Simulation summary

Q: What does SCAN+rVV10 give for CuAl2-type Ta2Ni (I4/mcm)?
A: The optical reflectivity at a wavelength of 589 nm is 59.28 %, the RI at 589 nm is 3.406, the extinction coefficient at 589 nm is 3.748, the RI at 193 nm is 1.843 and the extinction coefficient at 193 nm is 2.509.

Q: What does HSE06+BSE give for ScGaN2 (Pmc21)?
A: The optical reflectivity at a wavelength of 589 nm is 19.84 % and the RI at 589 nm is 2.607.

Q: What does PBEsol give for tetragonal ZrTaNbN (P4mm) (superlattice with a 1 + 1 repeat)?
A: The optical reflectivity at a wavelength of 589 nm is 59.05 %, the RI at 589 nm is 2.713, the extinction coefficient at 589 nm is 3.565, the RI at 193 nm is 1.609 and the extinction coefficient at 193 nm is 2.455.

Q: What does BEEF-vdW give for tetragonal CdNiSn2N4 (I-4) (superlattice with a 1 + 1 repeat)?
A: The optical reflectivity at a wavelength of 589 nm is 25.33 %, the RI at 589 nm is 2.708, the extinction coefficient at 589 nm is 0.870, the RI at 193 nm is 2.046 and the extinction coefficient at 193 nm is 1.221.

Q: What does SCAN+rVV10 give for orthorhombic Ta4CoNi (Cmme) (superlattice with a 1 + 1 repeat)?
A: The optical reflectivity at a wavelength of 589 nm is 58.97 %, the RI at 589 nm is 3.489, the extinction coefficient at 589 nm is 3.723, the RI at 193 nm is 1.824 and the extinction coefficient at 193 nm is 2.549.

Task: estimate the r²SCAN result for Ti4Mn3Rh (P4/mmm).
Answer: optical reflectivity at a wavelength of 589 nm 56.36 %, RI at 193 nm 0.766 and extinction coefficient at 193 nm 2.567

Q: What does r²SCAN give for monoclinic BaSrMgZnSi2 (Pm) (superlattice with a 2 + 2 repeat)?
A: The optical reflectivity at a wavelength of 589 nm is 50.31 %, the RI at 589 nm is 4.716, the extinction coefficient at 589 nm is 2.301, the RI at 193 nm is 0.743 and the extinction coefficient at 193 nm is 1.791.

Q: What does PBEsol give for tetragonal IrCoGe (P4/nmm)?
A: The optical reflectivity at a wavelength of 589 nm is 51.55 %, the RI at 589 nm is 3.413, the extinction coefficient at 589 nm is 2.951, the RI at 193 nm is 2.086 and the extinction coefficient at 193 nm is 2.335.

Q: What does r²SCAN give for orthorhombic Hf2TaWSi2 (Pmn2_1) (superlattice with a 2 + 2 repeat)?
A: The optical reflectivity at a wavelength of 589 nm is 53.04 %, the RI at 589 nm is 3.651, the RI at 193 nm is 1.987 and the extinction coefficient at 193 nm is 2.073.

Task: estimate the PBEsol result for EuGe2-type BaSi2.
Answer: optical reflectivity at a wavelength of 589 nm 43.90 %, RI at 589 nm 3.191, extinction coefficient at 589 nm 2.277, RI at 193 nm 0.989 and extinction coefficient at 193 nm 2.239

Task: estimate the AM05 result for Ti3Si (Pmmn).
Answer: optical reflectivity at a wavelength of 589 nm 57.13 %, RI at 589 nm 3.589, extinction coefficient at 589 nm 3.526, RI at 193 nm 1.645 and extinction coefficient at 193 nm 2.338

Task: estimate the r²SCAN result for orthorhombic Mg2TiVIr2Zn2 (Pmn2_1) (superlattice with a 2 + 2 repeat).
Answer: optical reflectivity at a wavelength of 589 nm 61.46 %, RI at 589 nm 3.125, extinction coefficient at 589 nm 3.926, RI at 193 nm 1.181 and extinction coefficient at 193 nm 2.050

As measured, PbTiO3 (P4mm) has a refractive index of 2.668 (ceramic, at 633 nm, 300 K, ellipsometry).
Task: estimate the HSE06+BSE result for tetragonal PbTiO3.
Answer: optical reflectivity at a wavelength of 589 nm 19.34 % and RI at 589 nm 2.570

Task: estimate the PBEsol result for InGaAsSb (P2221).
Answer: optical reflectivity at a wavelength of 589 nm 39.86 %, RI at 589 nm 3.923, extinction coefficient at 589 nm 1.362 and extinction coefficient at 193 nm 2.223

Q: What does v2-sregTM give for orthorhombic BaCaAg4 (Pmma) (superlattice with a 2 + 2 repeat)?
A: The optical reflectivity at a wavelength of 589 nm is 66.79 %, the RI at 589 nm is 1.366, the extinction coefficient at 589 nm is 3.295, the RI at 193 nm is 0.928 and the extinction coefficient at 193 nm is 1.300.

Task: estimate the LAK result for hexagonal Cu3Sn (P6_3/mmc).
Answer: optical reflectivity at a wavelength of 589 nm 54.38 %, RI at 589 nm 3.216, extinction coefficient at 589 nm 3.229, RI at 193 nm 1.319 and extinction coefficient at 193 nm 2.047

Task: estimate the PBEsol result for WC-type ZrTe.
Answer: optical reflectivity at a wavelength of 589 nm 43.97 %, RI at 589 nm 3.748, extinction coefficient at 589 nm 2.053, RI at 193 nm 1.844 and extinction coefficient at 193 nm 2.674

Task: estimate the HSE06 result for KNaPo (P4/nmm) (remark: doubtful: the k-mesh, or the interpolation on it, may be too coarse).
Answer: optical reflectivity at a wavelength of 589 nm 18.70 %, RI at 589 nm 2.517 and extinction coefficient at 589 nm 0.114

Task: estimate the r²SCAN result for β-RbCuC2 (remark: doubtful: two programs disagree under PBEsol).
Answer: optical reflectivity at a wavelength of 589 nm 19.71 %, RI at 589 nm 2.587 and extinction coefficient at 589 nm 0.146

Q: What does r²SCAN give for monoclinic Hg3S2Se (Cc)?
A: The optical reflectivity at a wavelength of 589 nm is 28.67 %, the RI at 589 nm is 3.088, the extinction coefficient at 589 nm is 0.778, the RI at 193 nm is 1.806 and the extinction coefficient at 193 nm is 1.285.

Task: estimate the TASK result for tetragonal YbPd2Pt (P4/mmm).
Answer: optical reflectivity at a wavelength of 589 nm 54.89 %, RI at 589 nm 3.121, extinction coefficient at 589 nm 3.270, RI at 193 nm 1.722 and extinction coefficient at 193 nm 1.836

Q: What does PBEsol give for Fe2CoGe (F-43m) (remark: doubtful: two programs disagree under PBEsol)?
A: The optical reflectivity at a wavelength of 589 nm is 61.43 % and the extinction coefficient at 589 nm is 3.845.

Q: What does LDA give for tetragonal CePt4 (I4/mmm)?
A: The optical reflectivity at a wavelength of 589 nm is 62.51 %, the RI at 589 nm is 3.823, the extinction coefficient at 589 nm is 4.186, the RI at 193 nm is 1.267 and the extinction coefficient at 193 nm is 1.868.

Q: What does r²SCAN give for orthorhombic Ag2BiSb (Pmma) (superlattice with a 1 + 1 repeat) (remark: doubtful)?
A: The optical reflectivity at a wavelength of 589 nm is 76.65 %, the RI at 589 nm is 1.736 and the extinction coefficient at 589 nm is 4.718.